vdW-DF2 gives wolframite-type iron tungstate a formation energy of -2.13 eV/atom. Measurements on FeWO4 (P2/c) find a formation enthalpy of -1155 kJ/mol (298 K).
revPBE gives ZnAs (zinc monoarsenide) (space group Pbca) a volume of 20.6 Å³/atom. Measurements on ZnAs (Pbca) find a volume of 19.49 Å³/atom (300 K, diffraction).
B3LYP predicts that ZnSe (zinc selenide) has an electronic permittivity of 6.23. When it is measured, the electronic permittivity is 6.2.
vdW-DF2 gives YAu2 (space group I4/mmm) a formation energy of -0.98 eV/atom. In the lab, it shows a formation enthalpy of -253.8 kJ/mol (high-temperature direct synthesis calorimetry).
LDA predicts that LuMnO3 (lutetium manganite) (space group P63cm) has a formation energy of -2.89 eV/atom.
PBE+D3 gives baddeleyite-type hafnium oxide a formation energy of -3.53 eV/atom. Experiment gives HfO2 (P21/c) a formation enthalpy of -1144.7 kJ/mol (monoclinic, 298 K).
PBE0 predicts that SrMn2As2 (space group P-3m1) has a computed band gap of 1.76 eV.
PBEsol predicts that alpha-cadmium sulfate (space group Pmn21) has a volume of 12.3 Å³/atom. Experiment gives it a volume of 12.12 Å³/atom (diffraction).